* BaSe<sub>3</sub> (barium triselenide) [P-42<sub>1</sub>m]: DFT-r2SCAN shear modulus 20 GPa, Young's modulus 51 GPa
* Ba<sub>2</sub>CaMgAl<sub>2</sub>F<sub>14</sub> [C2/c]: r2SCAN+rVV10 formation energy -4.12 eV/atom
* MgMnTiS<sub>4</sub> [Imma]: DFT-r2SCAN shear modulus 24 GPa, Young's modulus 66 GPa
* erbium dititanate pyrochlore: DFT-r2SCAN (remark: 4f levels left out) calculated least direct gap 3.28 eV
* Ti<sub>8</sub>ON<sub>3</sub> [C2/m], Cl interstitial (Cl<sub>i</sub>): DFT-r2SCAN volume that one added Cl atom takes up 12.2 Å³, change of the cell's net moment with one Cl atom added 0.00 μB
* Ba2Lu2O5 [Ima2], (110) surface: DFT-r2SCAN surface energy 1.08 J/m2
* Ca<sub>2</sub>Pt<sub>7</sub>InAs<sub>3</sub> [I-4m2]: DFT-r2SCAN volume 18.4 Å³/atom
* CaGa<sub>2</sub>B<sub>2</sub>O<sub>7</sub> [Cmcm]: r2SCAN+U, at the ground state's structure estimated depth of Ce³⁺'s 5d level below the conduction band 0.09 eV
* CaCuIn<sub>2</sub> (130) [Cmcm]: DFT-r2SCAN work function 3.60 eV
* Gd<sub>7</sub>Ir<sub>2</sub>Te<sub>2</sub> [Imm2]: r2SCAN+rVV10 formation energy -0.97 eV/atom
* LiGd<sub>5</sub> (100) [Pmma]: DFT-r2SCAN adsorption energy of H by r2SCAN -0.99 eV, adsorption energy of N by r2SCAN -3.08 eV, adsorption energy of H less that of N by r2SCAN 2.09 eV
* Li<sub>2</sub>Ti<sub>2</sub>Sb<sub>2</sub>O [I4/mmm]: DFT-r2SCAN bulk modulus 59 GPa
* Mg2Ti3O8 [P63mc]: DFT-r2SCAN calculated least direct gap 3.27 eV
* PbSb2O6-type manganese(II) antimonate: r2SCAN+U net magnetic moment 0.00 μB/atom; vs expt.: saturation moment per atom = 0.5444 μB (powder, in a saturating field, 2.4 K, pulsed-field magnetisation up to 25 T)
* Y3ScO6 [R-3]: DFT-r2SCAN volume 14.1 Å³/atom
* Y<sub>3</sub>InS<sub>6</sub> (221) [Cmc2<sub>1</sub>]: r2SCAN+rVV10 surface energy 0.72 J/m2
* Ca<sub>7</sub>Mg<sub>4</sub>AuO<sub>12</sub> (010) [Cm]: DFT-r2SCAN surface energy 0.97 J/m2
* CdZn<sub>4</sub>O<sub>5</sub> (100) [I-4m2]: DFT-r2SCAN surface energy 1.07 J/m2
* LaMn<sub>2</sub>Ge<sub>2</sub> [I4/mmm], elements: metals: DFT-r2SCAN energy of the cheapest swap of two unlike atoms 2.48 eV
* Zn<sub>4</sub>TeSe<sub>3</sub> [Pmm2]: HSE06+D3 volume 23.4 Å³/atom
* Ti<sub>9</sub>O<sub>2</sub>N<sub>4</sub> (11-23) [P-3c1]: DFT-r2SCAN adsorption energy of F by r2SCAN -2.889 eV
* Hg7Cd8AuTe8S8 [P1]: r2SCAN+rVV10 net magnetic moment 0.00 μB/atom
* Ni<sub>3</sub>Te<sub>2</sub> [P2<sub>1</sub>/m]: DFT-r2SCAN bulk modulus 78 GPa
* Sc<sub>2</sub>OsRh [Fm-3m]: DFT-r2SCAN shear modulus 75 GPa, Young's modulus 195 GPa